Relaxed structures from a DFT study of P on O's site in Al2O3 (R-3c)

They can include metastable forms and reference structures, such as a clean host or a free molecule. Learned potentials proposed many of the starting structures, and made any amorphous part.

A periodic cell (Al32O47P, charge +7), relaxed in r2SCAN with forces of up to 0.22 eV/Å left:
80
Lattice="-4.7595 -8.2436 0 -9.5189 0 0 -4.7595 -2.7479 -8.6638" pbc="T T T"
Al -14.266 -8.237 -8.375
Al -9.531 -8.246 -8.339
Al -7.113 -4.087 -8.329
O -8.809 -6.718 -7.55
O -6.155 -5.448 -7.554
O -13.321 -9.554 -7.526
O -8.526 -9.639 -7.475
O -15.908 -8.396 -7.515
O -11.151 -8.346 -7.524
O -13.552 -6.685 -7.548
O -8.812 -4.263 -7.533
O -6.401 -2.61 -7.547
O -11.19 -5.307 -7.426
O -13.244 -4.069 -7.413
O -11.154 -2.898 -7.423
Al -9.362 -2.7 -6.79
Al -11.931 -6.957 -6.71
Al -7.124 -6.862 -6.699
Al -4.833 -2.658 -6.704
P -11.852 -4.091 -6.464
Al -11.848 -9.577 -6.219
Al -16.61 -9.489 -6.157
Al -9.419 -5.58 -6.188
Al -14.377 -5.53 -6.224
O -12.607 -5.361 -5.506
O -8.012 -2.783 -5.451
O -10.172 -9.742 -5.354
O -12.617 -8.076 -5.363
O -7.854 -8.091 -5.363
O -15.201 -6.87 -5.379
O -10.476 -6.84 -5.368
O -7.824 -5.597 -5.382
O -10.508 -4.149 -5.419
O -5.386 -3.977 -5.38
O -12.516 -2.929 -5.397
O -14.975 -9.813 -5.326
Al -7.065 -4.157 -4.56
Al -14.278 -8.184 -4.525
Al -9.469 -8.223 -4.527
Al -12.003 -4.31 -4.185
Al -9.221 -2.618 -4.148
Al -11.833 -6.978 -3.973
Al -7.139 -6.847 -4.025
Al -4.816 -2.712 -3.964
O -8.698 -4.079 -3.286
O -10.899 -8.28 -3.219
O -6.193 -8.231 -3.204
O -8.791 -6.971 -3.189
O -13.516 -6.896 -3.246
O -6.417 -5.346 -3.207
O -6.455 -2.873 -3.249
O -3.926 -1.289 -3.249
O -8.755 -1.185 -3.246
O -11.196 -5.376 -3.092
O -3.792 -4.014 -3.077
Al -7.114 -1.368 -2.52
Al -9.484 -5.478 -2.358
Al -4.813 -5.504 -2.32
Al -2.435 -1.134 -2.23
Al -14.262 -8.201 -1.887
Al -9.539 -8.181 -1.862
Al -7.132 -4.12 -1.883
Al -11.975 -4.217 -1.593
O -12.59 -8.308 -1.099
O -10.284 -4.242 -1.062
O -7.922 -2.626 -1.121
O -3.009 -2.593 -1.069
O -10.41 -1.364 -1.076
O -5.638 -1.411 -1.112
O -7.908 -8.315 -0.977
O -10.279 -6.773 -0.973
O -5.493 -6.747 -1.036
O -12.903 -5.523 -0.961
O -8.085 -5.453 -1.048
O -5.504 -4.183 -1.002
Al -9.559 -2.81 -0.3
Al -4.653 -2.729 -0.283
Al -11.941 -6.832 -0.209
Al -7.137 -6.817 -0.218
Al -7.128 -1.385 -0.129

A periodic cell (Al32O47P, charge +6, atomic moments summing to 0.4 μB), relaxed in r2SCAN with forces of up to 0.24 eV/Å left:
80
Lattice="-4.7595 -8.2436 0 -9.5189 0 0 -4.7595 -2.7479 -8.6638" pbc="T T T"
Al -14.259 -8.244 -8.37
Al -9.529 -8.246 -8.359
Al -7.114 -4.091 -8.355
O -8.808 -6.721 -7.553
O -13.323 -9.572 -7.529
O -8.535 -9.637 -7.491
O -15.913 -8.39 -7.529
O -11.144 -8.361 -7.528
O -13.542 -6.688 -7.522
O -6.154 -5.449 -7.546
O -8.814 -4.26 -7.535
O -6.414 -2.619 -7.541
O -11.195 -5.32 -7.418
O -13.272 -4.086 -7.412
O -11.17 -2.906 -7.427
Al -9.376 -2.703 -6.753
Al -11.914 -6.974 -6.713
Al -7.118 -6.854 -6.698
Al -4.842 -2.653 -6.704
P -11.88 -4.107 -6.445
Al -11.872 -9.591 -6.209
Al -16.619 -9.474 -6.174
Al -9.407 -5.576 -6.199
Al -14.371 -5.518 -6.195
O -12.581 -5.306 -5.461
O -10.472 -4.118 -5.468
O -14.985 -9.779 -5.37
O -10.187 -9.739 -5.359
O -12.615 -8.067 -5.366
O -7.865 -8.085 -5.368
O -15.2 -6.871 -5.373
O -10.471 -6.829 -5.383
O -7.822 -5.593 -5.38
O -5.411 -3.968 -5.379
O -12.533 -2.891 -5.438
O -8.06 -2.77 -5.405
Al -14.273 -8.198 -4.531
Al -9.484 -8.223 -4.529
Al -7.109 -4.135 -4.541
Al -11.862 -4.107 -4.114
Al -9.369 -2.652 -4.075
Al -11.838 -6.918 -3.981
Al -7.133 -6.852 -4.019
Al -4.819 -2.734 -3.971
O -8.668 -4.107 -3.265
O -3.948 -1.297 -3.253
O -10.913 -8.26 -3.23
O -6.192 -8.24 -3.208
O -8.788 -6.976 -3.194
O -13.52 -6.903 -3.248
O -6.41 -5.352 -3.205
O -6.45 -2.871 -3.24
O -8.771 -1.195 -3.246
O -11.184 -5.387 -3.105
O -3.805 -4.037 -3.103
Al -7.124 -1.362 -2.541
Al -9.485 -5.494 -2.349
Al -4.792 -5.494 -2.342
Al -2.4 -1.233 -2.282
Al -14.268 -8.205 -1.895
Al -9.51 -8.208 -1.878
Al -7.137 -4.124 -1.887
Al -11.943 -4.2 -1.622
O -12.59 -8.313 -1.102
O -7.917 -2.629 -1.109
O -10.391 -1.368 -1.051
O -5.639 -1.414 -1.111
O -7.879 -8.343 -1.008
O -10.265 -6.794 -0.976
O -5.485 -6.747 -1.039
O -12.886 -5.509 -0.978
O -8.076 -5.467 -1.039
O -10.265 -4.259 -1.032
O -5.509 -4.184 -0.998
O -3.012 -2.608 -1.047
Al -9.549 -2.812 -0.276
Al -4.655 -2.733 -0.282
Al -11.936 -6.828 -0.227
Al -7.133 -6.841 -0.224
Al -7.125 -1.382 -0.118

A periodic cell (Al32O47P, charge +3), relaxed in r2SCAN with forces of up to 0.38 eV/Å left:
80
Lattice="-4.7595 -8.2436 0 -9.5189 0 0 -4.7595 -2.7479 -8.6638" pbc="T T T"
Al -9.496 -8.162 -8.465
Al -11.858 -4.189 -8.457
Al -14.25 -8.25 -8.431
Al -7.182 -4.115 -8.441
Al -4.687 -2.734 -7.838
O -8.508 -9.48 -7.712
O -13.512 -4.362 -7.713
O -6.453 -2.625 -7.67
O -13.357 -9.626 -7.591
O -11.136 -8.351 -7.624
O -15.895 -8.306 -7.626
O -13.535 -6.786 -7.601
O -8.781 -6.74 -7.564
O -10.968 -5.508 -7.561
O -6.233 -5.485 -7.641
O -8.793 -4.224 -7.561
O -11.213 -2.655 -7.58
Al -7.127 -6.831 -6.752
Al -11.89 -6.898 -6.743
Al -9.526 -2.744 -6.736
Al -16.589 -9.494 -6.394
Al -11.891 -9.644 -6.294
Al -14.264 -5.543 -6.324
Al -9.528 -5.498 -6.146
P -4.534 -2.775 -5.625
O -15.207 -6.872 -5.45
O -15.038 -9.739 -5.449
O -7.881 -8.177 -5.427
O -12.606 -8.148 -5.44
O -10.438 -6.899 -5.394
O -12.638 -5.587 -5.431
O -7.849 -5.603 -5.402
O -5.465 -4.111 -5.374
O -10.303 -3.997 -5.402
O -8.05 -2.757 -5.422
O -10.277 -9.729 -5.322
Al -14.274 -8.248 -4.65
Al -9.505 -8.265 -4.521
Al -11.938 -4.158 -4.496
Al -7.113 -4.098 -4.541
Al -11.878 -6.894 -4.105
Al -7.135 -6.855 -4.107
Al -9.538 -2.767 -4.113
O -6.207 -8.225 -3.283
O -13.534 -7.013 -3.285
O -8.784 -6.986 -3.257
O -11.168 -5.4 -3.252
O -8.6 -4.126 -3.266
O -11.207 -2.846 -3.265
O -8.819 -1.273 -3.285
O -10.991 -8.251 -3.2
O -6.402 -5.399 -3.215
O -3.828 -4.163 -3.188
O -6.421 -2.867 -3.201
O -4.016 -1.242 -3.184
Al -4.749 -2.758 -2.581
Al -7.209 -1.38 -2.453
Al -4.736 -5.578 -2.45
Al -9.511 -5.5 -2.438
Al -2.337 -1.317 -2.439
Al -14.285 -8.253 -2.053
Al -9.502 -8.19 -1.919
Al -11.857 -4.161 -1.925
Al -7.189 -4.148 -1.937
O -5.445 -4.125 -1.159
O -3.229 -2.658 -1.17
O -7.864 -8.363 -1.097
O -10.236 -6.758 -1.085
O -5.453 -6.802 -1.057
O -12.823 -5.483 -1.128
O -8.063 -5.503 -1.097
O -10.236 -4.244 -1.119
O -7.855 -2.644 -1.126
O -5.613 -1.456 -1.146
O -10.429 -1.348 -1.079
O -12.693 -8.361 -1.032
Al -7.169 -6.858 -0.269
Al -11.868 -6.819 -0.317
Al -9.506 -2.805 -0.298
Al -4.752 -2.738 -0.034

A periodic cell (Al76O113P, charge +3), relaxed in r2SCAN:
190
Lattice="7.1392 9.6176 4.3319 11.8987 -1.3739 -4.3319 -4.7595 10.9915 -4.3319" pbc="T T T"
Al 7.205 9.638 -7.811
O 7.919 8.011 -7.704
O 5.428 9.725 -7.662
O 8.134 11.155 -7.709
Al 9.596 11.139 -6.389
Al 7.132 6.815 -6.309
Al 4.755 10.982 -6.284
P 7.379 9.597 -5.586
O 8.783 4.243 -5.42
O 6.215 5.495 -5.418
O 10.954 5.509 -5.416
O 4.046 6.78 -5.412
O 8.759 6.8 -5.421
O 6.423 8.274 -5.357
O 1.653 8.368 -5.418
O 11.097 8.374 -5.41
O 3.866 9.618 -5.415
O 1.651 10.882 -5.422
O 11.124 10.895 -5.422
O 8.768 12.437 -5.423
O 4.043 12.458 -5.411
O 6.224 13.717 -5.408
O 10.962 13.744 -5.428
O 8.786 14.996 -5.421
O 6.384 10.884 -5.31
Al 7.132 4.118 -4.575
Al 11.9 4.16 -4.582
Al 0.012 8.234 -4.581
Al 2.381 12.362 -4.578
Al 11.89 12.378 -4.571
Al 9.499 16.489 -4.578
Al 9.487 8.203 -4.474
Al 4.761 8.261 -4.527
Al 7.143 12.372 -4.511
Al 11.875 1.483 -4.127
Al 4.758 5.51 -4.095
Al 9.515 5.469 -4.093
Al -2.315 9.58 -4.12
Al 2.358 9.624 -4.099
Al 11.867 9.619 -4.093
Al 4.76 13.732 -4.089
Al 9.526 13.76 -4.096
Al 11.847 17.82 -4.108
O 8.049 0.003 -3.257
O 12.635 2.896 -3.263
O 10.44 4.108 -3.254
O 3.107 5.411 -3.255
O 12.62 5.392 -3.257
O 0.717 6.993 -3.257
O -1.456 8.231 -3.258
O 12.785 8.248 -3.252
O 0.698 9.519 -3.255
O 10.193 9.51 -3.265
O 0.897 12.373 -3.252
O 10.443 12.392 -3.253
O 12.626 13.63 -3.254
O -1.621 13.699 -3.291
O 5.498 15.215 -3.251
O 10.252 15.24 -3.259
O 15.009 15.188 -3.261
O 8.064 16.494 -3.259
O 12.827 16.484 -3.264
O 10.233 17.755 -3.256
O 10.256 1.249 -3.248
O 7.865 2.849 -3.249
O 5.688 4.135 -3.25
O 7.874 5.364 -3.249
O 5.472 6.989 -3.22
O 10.232 6.962 -3.23
O 8.058 8.183 -3.155
O 3.285 8.262 -3.242
O 5.451 9.523 -3.181
O -1.716 11.121 -3.212
O 3.075 11.105 -3.248
O 7.897 11.136 -3.175
O 12.595 11.104 -3.25
O 5.685 12.376 -3.215
O 3.103 13.614 -3.249
O 7.881 13.637 -3.244
Al 7.139 9.619 -2.583
Al 9.516 2.735 -2.401
Al 4.764 2.769 -2.417
Al 14.279 2.814 -2.425
Al 7.117 6.783 -2.406
Al -2.378 6.858 -2.417
Al 2.351 6.884 -2.417
Al 11.903 6.856 -2.408
Al -0.019 10.998 -2.405
Al 4.688 11.036 -2.413
Al 9.575 11.04 -2.411
Al 14.252 10.993 -2.406
Al 2.383 15.101 -2.408
Al 7.15 15.138 -2.414
Al 11.894 15.117 -2.409
Al 9.509 19.239 -2.412
Al 4.766 0.011 -1.935
Al 7.147 4.1 -1.926
Al 11.884 4.115 -1.926
Al 2.396 4.167 -1.949
Al 9.535 8.173 -1.879
Al -0.026 8.26 -1.927
Al 4.68 8.252 -1.907
Al 14.249 8.251 -1.932
Al 2.348 12.37 -1.927
Al 7.166 12.433 -1.9
Al 11.905 12.385 -1.924
Al 16.638 12.37 -1.934
Al 0.004 16.486 -1.936
Al 4.767 16.459 -1.938
Al 9.531 16.499 -1.926
O 1.453 2.801 -1.152
O 6.431 8.259 -1.164
O 8.655 9.693 -1.174
O 6.303 10.908 -1.168
O 4.03 1.493 -1.098
O 6.219 2.748 -1.085
O -0.74 4.021 -1.098
O 4.04 4.029 -1.095
O 8.791 3.996 -1.081
O 1.645 5.629 -1.095
O 6.407 5.629 -1.081
O 11.167 5.603 -1.091
O 15.932 5.61 -1.094
O 3.823 6.885 -1.075
O 13.345 6.873 -1.09
O 11.159 8.138 -1.079
O 15.909 8.125 -1.116
O 1.625 8.15 -1.092
O 13.534 9.735 -1.081
O 4.007 9.752 -1.055
O 1.417 10.999 -1.084
O 10.944 10.979 -1.089
O 15.728 10.996 -1.094
O 4.038 12.243 -1.081
O 8.803 12.261 -1.053
O 13.539 12.254 -1.084
O 1.638 13.846 -1.083
O 6.41 13.86 -1.075
O 11.169 13.862 -1.087
O 3.833 15.1 -1.085
O 8.599 15.129 -1.096
O 1.646 16.364 -1.101
O 6.411 16.38 -1.092
O 4.051 17.961 -1.137
O 6.203 19.257 -1.085
O 8.581 6.845 -1.04
Al 2.397 1.465 -0.328
Al 16.598 9.622 -0.268
Al 2.406 17.798 -0.29
Al 4.749 5.512 -0.246
Al 9.533 5.467 -0.235
Al 2.336 9.626 -0.237
Al 11.894 9.616 -0.24
Al 4.759 13.744 -0.242
Al 9.524 13.776 -0.245
Al 7.128 9.622 -0.076
Al 4.795 2.778 0.224
Al 2.366 6.888 0.229
Al 11.901 6.868 0.237
Al 14.26 10.997 0.242
Al 2.376 15.084 0.239
Al 7.134 15.128 0.232
Al 7.166 6.826 0.263
Al 4.694 10.992 0.257
Al 9.537 11.05 0.26
O 5.497 4.259 1.073
O 3.312 5.53 1.077
O 8.069 5.472 1.087
O 10.257 6.746 1.069
O 5.506 6.802 1.068
O 3.082 8.367 1.074
O 7.856 8.355 1.099
O 12.607 8.364 1.085
O 5.669 9.634 1.097
O 10.386 9.624 1.074
O 3.069 10.887 1.083
O 7.872 10.883 1.096
O 12.603 10.884 1.075
O 5.504 12.443 1.067
O 10.261 12.506 1.078
O 3.302 13.72 1.078
O 8.064 13.767 1.06
O 5.485 14.99 1.082
Al 4.713 8.248 1.915
Al 9.533 8.204 1.903
Al 7.156 12.412 1.899
Al 7.121 9.623 2.385
O 6.248 8.276 3.292
O 8.711 9.536 3.33
O 6.423 11.063 3.304

A periodic cell (Al32O47P, charge +3), relaxed in HSE06:
80
Lattice="-4.7595 -8.2436 0 -9.5189 0 0 -4.7595 -2.7479 -8.6638" pbc="T T T"
Al -9.497 -8.16 -8.465
Al -11.855 -4.188 -8.46
Al -14.251 -8.25 -8.43
Al -7.184 -4.116 -8.445
Al -4.687 -2.735 -7.834
O -8.507 -9.482 -7.712
O -13.51 -4.359 -7.717
O -6.455 -2.624 -7.675
O -13.356 -9.626 -7.591
O -11.137 -8.351 -7.622
O -15.898 -8.307 -7.622
O -13.537 -6.784 -7.599
O -8.783 -6.739 -7.559
O -10.966 -5.505 -7.556
O -6.232 -5.483 -7.64
O -8.792 -4.226 -7.556
O -11.213 -2.652 -7.578
Al -7.128 -6.825 -6.75
Al -11.891 -6.898 -6.744
Al -9.527 -2.745 -6.736
Al -16.583 -9.494 -6.393
Al -11.894 -9.641 -6.295
Al -14.265 -5.541 -6.323
Al -9.529 -5.498 -6.138
P -4.522 -2.775 -5.616
O -15.034 -9.738 -5.451
O -15.209 -6.871 -5.45
O -7.881 -8.181 -5.428
O -12.605 -8.146 -5.441
O -10.44 -6.901 -5.393
O -12.639 -5.583 -5.43
O -7.849 -5.606 -5.4
O -5.467 -4.101 -5.371
O -10.301 -3.996 -5.4
O -8.049 -2.758 -5.423
O -10.278 -9.74 -5.32
Al -14.273 -8.247 -4.653
Al -9.506 -8.269 -4.522
Al -11.937 -4.155 -4.496
Al -7.116 -4.102 -4.539
Al -11.879 -6.896 -4.106
Al -7.135 -6.855 -4.107
Al -9.54 -2.767 -4.113
O -6.205 -8.226 -3.286
O -13.535 -7.014 -3.286
O -8.785 -6.988 -3.26
O -11.17 -5.396 -3.257
O -8.598 -4.126 -3.268
O -11.208 -2.847 -3.267
O -8.819 -1.271 -3.287
O -10.99 -8.251 -3.203
O -6.405 -5.398 -3.217
O -3.828 -4.164 -3.187
O -6.421 -2.867 -3.199
O -4.014 -1.243 -3.185
Al -4.748 -2.758 -2.579
Al -7.21 -1.379 -2.454
Al -4.738 -5.578 -2.449
Al -9.513 -5.5 -2.44
Al -2.336 -1.317 -2.441
Al -14.286 -8.253 -2.051
Al -9.5 -8.195 -1.921
Al -11.861 -4.161 -1.923
Al -7.187 -4.146 -1.936
O -5.443 -4.123 -1.159
O -3.231 -2.658 -1.171
O -7.862 -8.363 -1.098
O -10.236 -6.759 -1.088
O -5.452 -6.797 -1.059
O -12.823 -5.486 -1.126
O -8.065 -5.502 -1.097
O -10.238 -4.246 -1.118
O -7.855 -2.643 -1.127
O -5.612 -1.459 -1.147
O -10.433 -1.351 -1.081
O -12.689 -8.364 -1.037
Al -7.167 -6.859 -0.272
Al -11.87 -6.823 -0.321
Al -9.505 -2.803 -0.3
Al -4.752 -2.738 -0.03

A periodic cell (Al32O47P, charge +3), relaxed in DD-RSH-CAM with forces of up to 0.23 eV/Å left:
80
Lattice="-4.7595 -8.2436 0 -9.5189 0 0 -4.7595 -2.7479 -8.6638" pbc="T T T"
Al -9.491 -8.164 -8.466
Al -11.859 -4.188 -8.461
Al -14.249 -8.246 -8.432
Al -7.184 -4.108 -8.449
Al -4.687 -2.733 -7.825
O -8.501 -9.491 -7.728
O -13.516 -4.355 -7.734
O -6.452 -2.615 -7.697
O -13.353 -9.622 -7.592
O -11.137 -8.35 -7.624
O -15.896 -8.303 -7.627
O -13.54 -6.778 -7.598
O -8.784 -6.736 -7.563
O -10.965 -5.503 -7.556
O -6.232 -5.478 -7.639
O -8.792 -4.228 -7.56
O -11.206 -2.644 -7.58
Al -7.129 -6.816 -6.751
Al -11.89 -6.897 -6.743
Al -9.524 -2.747 -6.736
Al -16.565 -9.474 -6.409
Al -11.903 -9.636 -6.301
Al -14.266 -5.541 -6.324
Al -9.529 -5.499 -6.136
P -4.557 -2.774 -5.615
O -15.025 -9.735 -5.46
O -15.211 -6.872 -5.454
O -7.879 -8.182 -5.434
O -12.609 -8.14 -5.445
O -10.443 -6.897 -5.39
O -12.639 -5.584 -5.426
O -7.853 -5.612 -5.396
O -5.482 -4.097 -5.373
O -10.293 -3.999 -5.391
O -8.048 -2.758 -5.423
O -10.29 -9.74 -5.32
Al -14.272 -8.246 -4.653
Al -9.507 -8.272 -4.519
Al -11.925 -4.175 -4.478
Al -7.122 -4.106 -4.532
Al -11.878 -6.904 -4.105
Al -7.135 -6.856 -4.107
Al -9.538 -2.767 -4.113
O -6.204 -8.23 -3.288
O -13.538 -7.015 -3.287
O -8.787 -6.993 -3.26
O -11.171 -5.398 -3.252
O -8.594 -4.128 -3.264
O -11.205 -2.855 -3.266
O -8.817 -1.27 -3.288
O -10.989 -8.257 -3.204
O -6.405 -5.398 -3.217
O -3.821 -4.166 -3.165
O -6.416 -2.875 -3.18
O -4.021 -1.242 -3.165
Al -4.744 -2.761 -2.569
Al -7.208 -1.385 -2.452
Al -4.735 -5.579 -2.446
Al -9.511 -5.502 -2.437
Al -2.339 -1.319 -2.441
Al -14.286 -8.254 -2.057
Al -9.499 -8.197 -1.919
Al -11.864 -4.162 -1.915
Al -7.184 -4.143 -1.932
O -5.438 -4.125 -1.157
O -3.235 -2.655 -1.169
O -7.862 -8.361 -1.1
O -10.236 -6.758 -1.089
O -5.449 -6.794 -1.065
O -12.82 -5.488 -1.125
O -8.065 -5.5 -1.097
O -10.238 -4.245 -1.117
O -7.856 -2.644 -1.125
O -5.613 -1.463 -1.144
O -10.438 -1.35 -1.09
O -12.687 -8.369 -1.044
Al -7.165 -6.859 -0.277
Al -11.872 -6.827 -0.328
Al -9.506 -2.798 -0.303
Al -4.754 -2.737 -0.027
